PET-MAD-S 1.6 (machine-learned potential) gives PtPd2Li in P4/mmm a lowest optical-branch frequency at the BZ center (negative for an imaginary mode) of 124.6 cm-1. revTPSS predicts that BaSr<sub>2</sub>AlO in P4/mmm has a DOS within ~0.2 eV of E<sub>F</sub> of 0.841 states/eV per atom. r²SCAN+rVV10 predicts that alpha-Sn in Fd-3m (-2.4% biaxial strain in the (001) plane) has a DOS within ~0.2 eV of E<sub>F</sub> of 0.028 states/eV per atom, a ΔE vs. the undeformed cell of 9.631 meV atom⁻¹ and an average in-plane normal stress (+ tensile, − compressive) of -1.833 GPa. r²SCAN gives VFeSb in F-43m a maximum zone-centre phonon frequency ω<sub>max</sub> of the modelled cell of 333.3 cm-1. OFR2 predicts that ordered SrMgPtSi<sub>1.5</sub>Ge<sub>0.5</sub> in C2 has a volume per atom of 19.3 Å3/atom. r²SCAN predicts that Zn3Cu in P63/mmc has a crystallographic density D<sub>x</sub> of 8.189 g/cm3, a mean NN distance of 2.595 Å, an a of 5.384 Å, a unit-cell edge length c of 4.195 Å and an avg. NN distance at the Zn site (12 neighbors) of 2.654 Å. PBEsol+DMFT predicts that Ta<sub>2</sub>Ni in Fmmm has a computed electronic band gap of 0.00 eV. Experimentally, Ta2Ni (C16, I4/mcm) has a band gap of 0 eV (a metal, no gap). r²SCAN predicts that ordered ScSi<sub>0.5</sub>Ge<sub>0.5</sub>Se<sub>3</sub> in R3 (-1.5% equibiaxial strain in (0001)) has a computed minimum direct energy gap of 1.518 eV. r²SCAN predicts that NbCu3 in P4/nmm (remark: doubtful) has a DOS within ~0.2 eV of E<sub>F</sub> of 0.495 states/eV per atom. PBEsol gives AgCu<sub>2</sub>Al in P4/mmm (remark: without LO-TO splitting) an ω<sub>max</sub>(Γ) of 266 cm-1. PET-OMat-S+D3(BJ) (machine-learned potential) predicts that CoSbS (cobalt sulfoantimonide) in Pca2<sub>1</sub> has a volume per atom of 16.1 Å3/atom. In the lab, CoSbS (Pmn21) shows a volume of 17.15 Å³/atom (diffraction). PBEsol predicts that La<sub>3</sub>AuS<sub>6</sub> in P-1 (-2.4% equibiaxial strain in (001)) has a volume per atom of 24.5 Å3/atom. MACE-MPA-0 (machine-learned potential) gives In<sub>3</sub>B<sub>2</sub>P<sub>2</sub>As<sub>3</sub> in R3m (remark: without LO-TO splitting) an ω<sub>max</sub>(Γ) of 550 cm-1. PBEsol gives ScZrSnC in P-6m2 a DOS within ~0.2 eV of E<sub>F</sub> of 0.326 states/eV per atom, a G<sub>Hill</sub> of 80.36 GPa, a Young's modulus E in the Hill approximation of 196.7 GPa, a second-order elastic constant C<sub>11</sub> of 236.8 GPa, a second-order elastic constant C<sub>12</sub> of 65.42 GPa and a second-order elastic constant C<sub>13</sub> of 61.06 GPa. PBEsol predicts that Ba2CaB2O6 in R-3m (remark: doubtful: the cell is unstable against strain in DFT) has a second-order elastic constant C<sub>44</sub> of 17.36 GPa, a Poisson's ratio (Hill) of 0.376, a polycrystalline longitudinal elastic wave velocity v<sub>l</sub> of 5.002 km/s, a polycrystalline shear wave velocity of 2.234 km/s and a Debye temperature derived from elastic moduli of 314.5 K. PET-MAD-S 1.6 (machine-learned potential) predicts that TiNb2AlC2 in P63/mmc has a volume per atom of 13.0 Å3/atom. PET-OMat-S (machine-learned potential) predicts that MgLa<sub>2</sub> in I4/mmm has a formation energy of -0.05 eV per atom. PBEsol gives B<sub>4</sub>Al<sub>2</sub>PSb<sub>5</sub> in P3m1 a lowest optical-branch frequency at the BZ center (negative for an imaginary mode) of 35.61 cm-1. r²SCAN gives ordered Cs<sub>0.5</sub>K<sub>0.5</sub>HI<sub>2</sub> in I422 a lowest optical-branch frequency at the BZ center (negative for an imaginary mode) of 18.84 cm-1, a relative permittivity ε<sub>r</sub> (electronic contribution, averaged over directions) of 3.158, a direction-averaged n(0) of 1.777 and a double refraction (n<sub>e</sub> − n<sub>o</sub>) of -0.238. HSE12s predicts that Zr<sub>2</sub>TaRu<sub>6</sub>In<sub>3</sub> in Cmmm has a computed electronic band gap of 0.00 eV. PET-OMat-S (machine-learned potential) gives ordered In<sub>0.5</sub>Al<sub>0.5</sub>P<sub>0.5</sub>As<sub>0.5</sub> in P3m1 a volume per atom of 24.9 Å3/atom. SevenNet-0 (machine-learned potential) gives Mg9InGa2 in P4/mmm a K<sub>0</sub> of 39 GPa. SevenNet-0 (machine-learned potential) predicts that YSc<sub>2</sub>In<sub>2</sub>N<sub>5</sub> in I4/mmm has a K<sub>0</sub> of 178 GPa. PBEsol gives Ba3SeO6 in R-3 (remark: without LO-TO splitting) an ω<sub>max</sub>(Γ) of 679 cm-1.